compound & space group & theory & energy of formation [eV per atom] & measured \\
\hline
orthorhombic Y2O3 (yttrium oxide) & Pbcn, no. 60 & MACE-MPA-0 (machine-learned potential) & -3.64 & Y2O3 (cubic, Ia-3): formation enthalpy -1905 kJ/mol (thermochemical tables) \\